compound & space group & system & functional & remark & result \\
\hline
CCl2Ti2 MXene & - & - & vdW-DF3-opt2 & - & mean atomic volume 15.3 A^3/atom \\
Nb3Te8V & P-6m2 & double counting: fixed, kelvin: 600 & r²SCAN+DMFT at 600 K with a fixed double counting & - & minimum of the magnetic-ion character at the VBM and at the CBM (DMFT, 0 if gapless or if the gap is set by a wide band) 0.00 % \\
BCo4U(11-20) surface & P6/mmm & - & r²SCAN & - & work function φ 4.27 eV \\
CaH4Rb2 & I4/mmm & - & an estimate of Ce³⁺'s light (r²SCAN+U ΔSCF and a learned potential's force constants, scaled to measurement) & - & estimated photon energy of 5d → 4f emission from trivalent cerium 1.89 eV \\
PaFeAl & P-62m & - & r²SCAN & - & ρ_calc 10.02 g/cm3; formation energy ΔE_cp relative to the most competing phases 108 meV per atom; cohesive energy 5.11 eV atom⁻¹; DOS at the Fermi level 0.87 per eV per atom \\
La4Te7Y & C2/m & - & r²SCAN+rVV10 & - & incompressibility 49 GPa \\
NaYP2O7 & P21 & - & r²SCAN & - & incompressibility 36 GPa \\
BiInTe & P21/m & - & r²SCAN & - & ρ_calc 6.98 g/cm3; formation energy ΔE_cp relative to the most competing phases 12 meV per atom; cohesive energy 2.63 eV atom⁻¹ \\
RbHf2(AsO4)3 & R-3c & - & r²SCAN & - & ρ_calc 4.88 g/cm3; formation energy ΔE_cp relative to the most competing phases -41 meV per atom; cohesive energy 5.43 eV atom⁻¹ \\
ScMoB4 & Immm & - & r²SCAN & - & incompressibility 256 GPa \\
ErRh3Zn2 & P-3m1 & neutral Va_Zn defect & r²SCAN & 4f moments left out & net moment change per monovacancy (ΔM_vac) 0.00 μB \\
A15 Ti3Ir & Pm-3n & (100) surface & r²SCAN & - & work function φ 3.83 eV \\
Ag2Al2TeSe3 & C2 & - & r²SCAN & no self-trapped carrier was found & E_ST (hole) 0.00 eV \\
GaGeHf2 & P21/m & - & r²SCAN & - & incompressibility 138 GPa \\
BaLiN & Pnma & - & HSE & - & theoretical bandgap energy 1.31 eV \\
MgNiAl4 & Pmma & (212) surface, no spin & r²SCAN & - & surface energy γ 1.17 J/m² \\